When ZnBeS₂ [P3m1, no. 156] ((0001)-plane biaxial strain: -1.5%) is calculated with DFT (PBEsol), the calculated band gap is 2.79 eV. We ran DFT (PBEsol) on Si-I and found that its calculated band gap is 0.46 eV. When Si (Fd-3m) is measured, the band gap is 1.09 eV (pure). We ran PBE0 on cubic BAs [F-43m, no. 216] (at 16 GPa) and found that its calculated band gap is 2.47 eV. Experimentally, BAs (cubic (zinc blende), F-43m) at ambient pressure has a band gap of 1.82 eV (single crystal, 300 K, UV-visible absorption). When marcasite-type OsSb₂ is calculated with GLLB-SC, the conduction-band effective mass is 0.58 mₑ. We ran DFT (PBEsol) on Ba₂N [R-3m, no. 166] and found that its density of states within about 0.2 eV of the Fermi energy is 0.667 states/eV per atom and its Fermi velocity averaged over the Fermi surface is 2.785 10⁵ m/s. When cristobalite-type BPO₄ [I-4, no. 82] ((110)-plane biaxial strain: +1.5%) is calculated with DFT (PBEsol), the compression modulus is 53 GPa. In the lab, BPO4 (I-4) shows a bulk modulus of 56 GPa (powder, high-pressure X-ray diffraction). We ran DFT-LDA on defect chalcopyrite Al₂HgSe₄ and found that its shear modulus (VRH average) is 21.71 GPa, its polycrystalline Young's modulus (Hill) is 55.34 GPa, its second-order elastic constant C11 is 58.60 GPa, its second-order elastic constant C12 is 27.15 GPa and its second-order elastic constant C13 is 34.59 GPa. We ran PET-OMat-S (machine-learned potential) on zincblende AlAs [F-43m, no. 216] and found that its volume per atom is 23.6 Å³/atom. Measurements on AlAs (F-43m) find a volume of 22.67 Å³/atom (diffraction). When B₂AsSb [R3m, no. 160] (+1.5% axial strain in the [0001] direction) is calculated with DFT (PBEsol), the calculated E_g^dir is 1.481 eV. When tetragonal YC₂ [I4/mmm, no. 139] (sheared by +0.75% between the [001] and [100] axes) is calculated with DFT (PBEsol), the lowest Γ-point phonon frequency excluding acoustic modes (imaginary reported as negative) is 339.8 1/cm. We ran DFT (PBE) on GaAlP2 [P3m1] (-1% uniaxial strain along [0001]) and found that its ΔE vs. the undeformed cell is 1.051 meV/atom and its tension-positive uniaxial stress is -1.617 GPa. When AlNb [P-3m1, no. 164] is calculated with DFT (PBE), the volume per atom is 17.5 Å³/atom.